SnSi5C6 (space group P3m1, #156), (0001) biaxial strain, ε = -0.8% | PBE | lattice parameter a 3.151 Å | unit-cell parameter c 15.71 Å | volumetric mass density 4.072 g/cm^3 | mean NN distance 1.904 Å | minimum first-shell coordination distance d_min of Si 1.853 Å | d_max from Si to its first coordination shell 1.925 Å
CdSn3O4 (space group P4mm) | rev-vdW-DF2 | lattice parameter a 5.439 Å | unit-cell parameter c 4.660 Å | volumetric mass density 6.415 g/cm^3 | mean NN distance 2.215 Å
NaAg2PS4 (space group I-42m, #121), uniaxially strained by -1.2% along [001] | LDA | lattice parameter a 5.994 Å | unit-cell parameter c 9.266 Å | volumetric mass density 3.969 g/cm^3 | mean NN distance 2.244 Å | minimum first-shell coordination distance d_min of S 2.052 Å | d_max from S to its first coordination shell 2.052 Å
NbWSe4 (space group P-6m2, #187), uniaxially strained by -4.5% along [1-100] | r²SCAN+rVV10 | lattice parameter a 3.280 Å | unit-cell parameter c 13.08 Å | volumetric mass density 7.843 g/cm^3 | mean NN distance 2.530 Å | minimum first-shell coordination distance d_min of Se 2.509 Å | d_max from Se to its first coordination shell 2.585 Å
V9Tc4P (space group P63/mmc, #194) | PBE | lattice parameter a 7.525 Å | unit-cell parameter c 8.145 Å
YFe3GaBi (space group P-6m2), -1.5% uniaxial strain along [1-100] | PBEsol | lattice parameter a 5.340 Å | unit-cell parameter c 4.074 Å | volumetric mass density 8.747 g/cm^3 | mean NN distance 2.576 Å | minimum first-shell coordination distance d_min of Y 3.060 Å | d_max from Y to its first coordination shell 3.394 Å
SnSi5Ge6 (space group P3m1) | PBEsol | lattice parameter a 3.962 Å | unit-cell parameter c 19.69 Å | volumetric mass density 4.310 g/cm^3 | mean NN distance 2.421 Å | minimum first-shell coordination distance d_min of Sn 2.538 Å | d_max from Sn to its first coordination shell 2.635 Å
K3Au3Sb2 (space group R-3m, #166), uniaxially strained by +1.5% along [0001] | PBE | lattice parameter a 6.349 Å | unit-cell parameter c 22.06 Å | volumetric mass density 6.157 g/cm^3 | mean NN distance 3.088 Å | minimum first-shell coordination distance d_min of Au 2.702 Å | d_max from Au to its first coordination shell 2.702 Å [measured: unstrained K3Au3Sb2 (R-3m): a = 6.198, c = 21.52 Å (diffraction)]
CrMnFe2O6 (space group P21/m) | PBE+U | lattice parameter a 4.955 Å | b lattice parameter 7.855 Å | unit-cell parameter c 5.253 Å | angle between the a and c axes of the conventional cell 90.50 deg
La5Si5I3 (space group C2/m, #12), (001) biaxial strain, ε = -3% | PBEsol | lattice parameter a 23.12 Å | b lattice parameter 4.072 Å | unit-cell parameter c 16.08 Å | volumetric mass density 5.679 g/cm^3 | mean NN distance 2.831 Å | minimum first-shell coordination distance d_min of Si 2.349 Å
melilite-type Ba2CoGe2O7 | PBE+U | lattice parameter a 8.462 Å | unit-cell parameter c 5.620 Å [measured: a = 8.392, c = 5.561 Å (300 K, diffraction)]
CsBrF (space group I4/mmm, #139), (001) biaxial strain, ε = -1.5% | PBEsol | lattice parameter a 4.214 Å | unit-cell parameter c 19.74 Å | volumetric mass density 4.392 g/cm^3 | mean NN distance 2.581 Å | minimum first-shell coordination distance d_min of F 2.431 Å | d_max from F to its first coordination shell 2.431 Å
Fe2Co5 (space group I4/mmm, #139) | LDA (remark: doubtful) | lattice parameter a 2.391 Å | unit-cell parameter c 23.86 Å | volumetric mass density 9.894 g/cm^3 | mean NN distance 2.382 Å | minimum first-shell coordination distance d_min of Fe 2.376 Å | d_max from Fe to its first coordination shell 2.400 Å
Ir4Cd (space group R-3m, #166) | r2SCAN | lattice parameter a 2.764 Å | unit-cell parameter c 34.22 Å | volumetric mass density 19.38 g/cm^3 | mean NN distance 2.711 Å | minimum first-shell coordination distance d_min of Cd 2.764 Å | d_max from Cd to its first coordination shell 2.904 Å
RuWO5 (space group Amm2), -1.5% biaxial strain in the (100) plane | PBEsol | lattice parameter a 3.734 Å | b lattice parameter 3.845 Å | unit-cell parameter c 12.09 Å | volumetric mass density 6.979 g/cm^3 | mean NN distance 1.865 Å | minimum first-shell coordination distance d_min of O 1.775 Å
AuCu2Sn (space group P-6m2, #187) | PBEsol | lattice parameter a 4.056 Å | unit-cell parameter c 4.850 Å | volumetric mass density 10.64 g/cm^3 | mean NN distance 2.526 Å
SrCo4Zn2 (space group I4/mcm) | PBE | lattice parameter a 7.760 Å | unit-cell parameter c 7.331 Å
CaLu2Ni2In7 (space group R-3m, #166) | PBE | lattice parameter a 5.983 Å | unit-cell parameter c 26.68 Å
Na2HgO2 (space group I4/mmm, #139), (001) biaxial strain, ε = +2.4% | PBE | lattice parameter a 3.551 Å | unit-cell parameter c 13.43 Å | volumetric mass density 5.465 g/cm^3 | mean NN distance 2.139 Å | minimum first-shell coordination distance d_min of Hg 2.008 Å | d_max from Hg to its first coordination shell 2.008 Å [measured: unstrained Na2HgO2 (I4/mmm): a = 3.413, c = 13.3 Å (diffraction)]
cadmium difluoride (space group P42/mnm, #136), at 2.5 GPa | PBEsol | lattice parameter a 5.050 Å | unit-cell parameter c 3.506 Å | volumetric mass density 5.586 g/cm^3 | mean NN distance 2.193 Å | mean bond length between the Cd site and its 6 nearest neighbours 2.218 Å [measured: CdF2 (Fm-3m) at ambient pressure: density = 6.33 g/cm³ (298 K)]
SrHfNi2Sb2 (space group R3m) | PBEsol | lattice parameter a 4.322 Å | unit-cell parameter c 23.81 Å | volumetric mass density 8.109 g/cm^3 | mean NN distance 2.592 Å | minimum first-shell coordination distance d_min of Ni 2.379 Å | d_max from Ni to its first coordination shell 2.660 Å
K4NaCl5 (space group I4/m, #87), at 8 GPa | PBE | lattice parameter a 9.059 Å | unit-cell parameter c 5.763 Å | volumetric mass density 2.505 g/cm^3 | mean NN distance 2.772 Å | minimum first-shell coordination distance d_min of Na 2.677 Å | d_max from Na to its first coordination shell 2.881 Å
Ge3Si (space group P-6m2, #187), uniaxially strained by -2% along [0001] | r2SCAN | lattice parameter a 3.960 Å | unit-cell parameter c 12.79 Å | volumetric mass density 4.705 g/cm^3 | mean NN distance 2.400 Å | minimum first-shell coordination distance d_min of Si 2.339 Å | d_max from Si to its first coordination shell 2.410 Å
W3MoO12 (space group P4mm, #99), (001) biaxial strain, ε = -0.8% | PBE | lattice parameter a 5.306 Å | unit-cell parameter c 8.128 Å | volumetric mass density 6.092 g/cm^3 | mean NN distance 1.823 Å | minimum first-shell coordination distance d_min of W 1.747 Å | d_max from W to its first coordination shell 1.906 Å
chalcopyrite AgGaS2 (space group I-42d), started as I-42d | PBEsol | lattice parameter a 5.650 Å | unit-cell parameter c 10.49 Å | volumetric mass density 4.795 g/cm^3 | mean NN distance 2.341 Å | shortest interatomic distance involving Ag 2.500 Å [measured: a = 5.755 Å, density = 4.58 g/cm³]
YInF6 (space group P4/mmm, #123), (110) biaxial strain, ε = +1.5% | r2SCAN | lattice parameter a 4.258 Å | unit-cell parameter c 8.596 Å | volumetric mass density 3.387 g/cm^3 | mean NN distance 2.110 Å | minimum first-shell coordination distance d_min of In 2.079 Å | d_max from In to its first coordination shell 2.129 Å
Janus PtSSe (space group P3m1), P3m1 order with 100% unlike pairs | PBE+D3(BJ) | lattice parameter a 3.678 Å | unit-cell parameter c 23.53 Å | volumetric mass density 9.224 g/cm^3 | mean NN distance 2.450 Å
MgZn2Te3 (space group Imm2) | r2SCAN | lattice parameter a 4.393 Å | b lattice parameter 13.22 Å | unit-cell parameter c 6.252 Å | volumetric mass density 4.918 g/cm^3 | mean NN distance 2.671 Å | minimum first-shell coordination distance d_min of Mg 2.771 Å
Ca2Pb3Sn3 (space group P-4m2, #115) | PBEsol | lattice parameter a 4.793 Å | unit-cell parameter c 9.524 Å | volumetric mass density 8.029 g/cm^3 | mean NN distance 3.365 Å | minimum first-shell coordination distance d_min of Sn 3.355 Å | d_max from Sn to its first coordination shell 3.401 Å
GeSc2TiO6 (space group R3, #146) | LDA | lattice parameter a 5.236 Å | unit-cell parameter c 14.34 Å | volumetric mass density 4.484 g/cm^3 | mean NN distance 1.981 Å | minimum first-shell coordination distance d_min of O 1.873 Å | d_max from O to its first coordination shell 2.168 Å
BaCaTi2O6 (space group P4/mmm, #123) | LDA | lattice parameter a 3.882 Å | unit-cell parameter c 7.743 Å | volumetric mass density 5.253 g/cm^3 | mean NN distance 2.080 Å
BeCu4O6 (space group R-3m, #166) | PBE | lattice parameter a 6.016 Å | unit-cell parameter c 12.35 Å | volumetric mass density 4.623 g/cm^3 | mean NN distance 1.893 Å